Ni₃Si₄ (No. 12), (010) plane strained biaxially by +2.4%, remaining dimensions unchanged by r2SCAN meta-GGA => calculated VBM–CBM gap 0.00 eV
NaCuC2 (P4/mmm) by DFT (PBEsol) => calculated VBM–CBM gap 0.89 eV
ZnCd₃S₂Te₂ (No. 160), (0001) plane strained biaxially by +1%, remaining dimensions unchanged by r2SCAN meta-GGA => calculated VBM–CBM gap 0.55 eV
LuZnPO (R-3m), -2.4% uniaxial strain along [0001] by r2SCAN meta-GGA => calculated VBM–CBM gap 1.56 eV
HgCd₄Se₂Te₃ (No. 160), external pressure of 2 GPa by HSE06 hybrid DFT => calculated VBM–CBM gap 0.82 eV
Hg3STe2 (Imm2) by vdW-DF2 => calculated VBM–CBM gap 0.00 eV
GaAlSSe₂ (No. 9) by HSEsol => calculated VBM–CBM gap 2.71 eV
C₆H₈FNTe₂ (No. 76) by HSE06+D3 => calculated VBM–CBM gap 2.67 eV
ZnBeGe₂As₄ (No. 121) by HSE06 hybrid DFT => calculated VBM–CBM gap 0.48 eV
SnLa₃N₂ (No. 139) by mBEEF => calculated VBM–CBM gap 0.00 eV
AgKRbP (No. 11) by MVS => calculated VBM–CBM gap 1.59 eV
Mg₃Pb₃SSe₅ (No. 156), +4.5% shear, axes [0001] and [11̄00] by HSE06 hybrid DFT => calculated VBM–CBM gap 0.91 eV
PtSnNbSe₆ (No. 146), external pressure of 1 GPa by HSE06+D3(BJ) => calculated VBM–CBM gap 0.00 eV
AgLa₄S₇ (No. 12) by HSE06 hybrid DFT => calculated VBM–CBM gap 0.00 eV
GaAl₂Cr₆B₆ (No. 12), under biaxial strain of +3% in the (100) plane by DFT-LDA => calculated VBM–CBM gap 0.00 eV
HfTa3Zn8 (P3m1), on the lattice of HfZr3Zn8 by r2SCAN meta-GGA => calculated VBM–CBM gap 0.00 eV
AlFe₃Nb₂ (No. 123) by PBEsol+SOC => calculated VBM–CBM gap 0.00 eV
NiMnCo₂Fe₆ (No. 99), ordered P4mm structure with 14% unlike-atom pairs by r2SCAN meta-GGA => calculated VBM–CBM gap 0.00 eV
Ni₆Fe₆CoMn₃ (No. 107), uniaxial strain ε = +3% along [001] by HSE06 hybrid DFT => calculated VBM–CBM gap 0.00 eV
KO (Cmce), +1.5% uniaxial strain along [100], other dimensions held by B1WC => calculated VBM–CBM gap 3.78 eV
MoMnCrO6 (P312) by PBEsol+DMFT (remark: not the ground state) => calculated VBM–CBM gap 0.00 eV
In2GeTe (I-42d) by r2SCAN meta-GGA => calculated VBM–CBM gap 0.17 eV
Al₅In₂As₄P₃ (No. 160) by HSE06 hybrid DFT => calculated VBM–CBM gap 1.48 eV
1T-titanium(IV) telluride by HSE03 => calculated VBM–CBM gap 0.00 eV; vs observed: band gap 0 eV (metallic, no gap)
GaAu₂AsSe₄ (No. 82) by mBJ => calculated VBM–CBM gap 0.77 eV
elemental bromine (No. 57) by rVV10 => calculated VBM–CBM gap 1.07 eV
Pd₃RhFe₄ (No. 123) by r2SCAN meta-GGA => calculated VBM–CBM gap 0.00 eV
V₂ZnO₂F₈ (No. 12), external pressure of 1 GPa by HSE06 hybrid DFT => calculated VBM–CBM gap 5.13 eV
ordered Si₀.₅Sn₀.₅ (No. 186) by DFT-LDA => calculated VBM–CBM gap 0.22 eV
PbGe₃O₈ (No. 12), uniaxial strain ε = +0.8% along [010] by SCAN => calculated VBM–CBM gap 0.75 eV
2H-MoTe2 (P63/mmc), +1.5% biaxial strain in the (11-20) plane, other dimensions held by HSE06 hybrid DFT => calculated VBM–CBM gap 1.24 eV; vs observed: unstrained MoTe2 (2H, P63/mmc): band gap 1.0 eV
cadmium metaborate (No. 87), uniaxial strain ε = -1.2% along [001] by HSE06 hybrid DFT => calculated VBM–CBM gap 4.28 eV